Simulation summary

We ran HSE on PbSn4S5 (C2/m) (same cell size and shape as PbSn4Se5) and found that its theoretical band-gap energy is 0.39 eV.
When SrSiOSe2 (P212121) is calculated with GGA-PBEsol, the average electron effective mass is 0.37 m_0.
When Pd6NiAu (P4/mmm) (ferromagnetic configuration) is calculated with r²SCAN, the average volume per atom is 14.9 A^3/atom.
We ran HSE06+D3 on C6Al2Cl10N2S4 (P-1) (uniaxial strain ε = +2% along [001]) and found that its theoretical minimum direct energy gap is 1.529 eV.
We ran PET-OMat-S (machine-learned potential) on LiCuGa2Te4 (I-42m) (remark: without LO-TO splitting) and found that its ω_max(Γ) is 352 cm^-1.
We ran PET-MAD-S 1.6 (machine-learned potential) on GaAlPAs (Pmm2) ((001) plane strained biaxially by -1%) and found that its strain energy per atom is 1.619 meV atom⁻¹ and its avg. in-plane stress (+ = tension) is -1.196 GPa.
When V2CrRuN4 (P3m1) (uniaxial strain ε = -2.4% along [1-100]) is calculated with GGA-PBEsol, the N(E) within ~0.2 eV of EF is 0.588 states/eV per atom, the strain energy per atom is 8.146 meV atom⁻¹ and the uniaxial stress (+ tensile, − compressive) is -12.80 GPa.
When MoFeIr2 (P4/mmm) (uniaxial strain ε = -1.2% along [001]) is calculated with HSE, the theoretical band-gap energy is 0.00 eV.
We ran GGA-PBEsol on Fe5PtPdNi3 (Amm2) and found that its magnetization M is 1.60 μB per atom.
We ran MACE-MPA-0 (machine-learned potential) on V2Mn3CoSi2 (R3m) (remark: without LO-TO splitting) and found that its ω_max(Γ) is 349 cm^-1.
When silicon ditelluride (I4/mcm) is calculated with MACE-MPA-0 (machine-learned potential), the ΔEf is 0.30 eV atom⁻¹.
In the lab, unstrained SrZnF4 (I41/a) shows a volume of 14.42 Å³/atom (diffraction). When SrZnF4 (I41/a) (+0.5% biaxial strain in the (100) plane) is calculated with GGA-PBEsol, the average volume per atom is 14.4 A^3/atom.
We ran PET-OMat-S (machine-learned potential) on MoCu3Se4 (P-43m) and found that its ΔEf is -0.32 eV atom⁻¹.
We ran GGA-PBEsol on Mn2HgC (R-3m) and found that its magnetization M is 1.06 μB per atom.
When MnCo4Pt (P2/m) is calculated with SevenNet-0 (machine-learned potential) (remark: without LO-TO splitting), the ω_max(Γ) is 303 cm^-1.
We ran r²SCAN on Fe4Co2PtNi3 (Amm2) and found that its ΔEf is -0.11 eV atom⁻¹.
When C7H7ClO4 (P-1) ((010) plane strained biaxially by +1.5%) is calculated with rVV10, the strain energy per atom is 0.274 meV atom⁻¹ and the avg. in-plane stress (+ = tension) is 0.303 GPa.
We ran r²SCAN+rVV10 on HfSnSe2Te2 (P3m1) (at 1.5 gigapascals) and found that its average volume per atom is 27.6 A^3/atom.
When Ti6RuRh (I4/mmm) is calculated with r²SCAN+SOC, the average volume per atom is 15.8 A^3/atom.
We ran GGA-PBEsol on MnPt2Ni3 (Pmmm) (at 4 GPa) and found that its power reflection coefficient at 589 nm is 70.63 %, its RI at 589 nm is 2.698, its k (589 nm) is 4.803, its RI at 193 nm is 1.323 and its k (193 nm) is 1.743.
When CoPt2Cu (P4/mmm) is calculated with EAM (force field), the average volume per atom is 12.9 A^3/atom.
We ran SevenNet-l3i5 (machine-learned potential) on Ca2TiSe4 (Cmmm) (remark: without LO-TO splitting) and found that its ω_max(Γ) is 242 cm^-1.
We ran LDA on ScOs2 (Fd-3m) (on the lattice of NpOs2) and found that its N(E) within ~0.2 eV of EF is 1.018 states/eV per atom, its Hill-averaged shear modulus GH is 40.15 GPa, its VRH Young's modulus is 113.2 GPa, its c11 is 228.6 GPa, its c12 is 200.3 GPa and its c44 is 78.05 GPa.
Experimentally, unstrained Fe3Al (Fm-3m) has a band gap of 0 eV (metallic, no gap). We ran HSEsol on D03 triiron aluminide (uniaxial strain ε = +1.5% along [110]) and found that its theoretical band-gap energy is 0.00 eV.
We ran r²SCAN on YRh2GaSn (P4/nmm) and found that its N(E) within ~0.2 eV of EF is 0.684 states/eV per atom.
We ran GGA-PBEsol on Li2BeSiTe4 (P1) ((001) plane strained biaxially by +4.5%) and found that its average volume per atom is 29.8 A^3/atom.
When RaSrBiSbO6 (F-43m) is calculated with HSE, the theoretical band-gap energy is 2.71 eV.
When SrPdP2O6 (R3) is calculated with rSCAN (remark: doubtful), the orientationally averaged effective hole mass (harmonic average) is 4.443 m_0.
We ran GW (G0W0@PBEsol) on PbSi4O9 (P-6c2) and found that its theoretical band-gap energy is 4.85 eV.
When Ni9AuSb2 (P4/mmm) is calculated with SevenNet-l3i5 (machine-learned potential), the Hill-averaged shear modulus GH is 57.22 GPa, the VRH Young's modulus is 154.5 GPa, the c11 is 229.2 GPa, the c12 is 135.6 GPa, the c13 is 145.9 GPa and the c33 is 230.9 GPa.
When Pb0.5Sr0.5TiO3 (alloy) is measured, the optical gap is 3.55 eV (film). We ran HSE on PbSrTi2O6 (P4/mmm) (at 6 GPa) and found that its theoretical band-gap energy is 3.21 eV.
We ran GGA-PBEsol on GaAl5P6 (P31m) and found that its length of lattice vector a is 6.680 angstrom, its unit-cell edge length c is 6.338 angstrom, its density is 2.647 g/cm3, its nearest-neighbor distance averaged over all atoms is 2.363 angstrom, its d_min(Ga–first shell) is 2.360 angstrom and its longest Ga–X distance (X = first-shell neighbor) is 2.366 angstrom.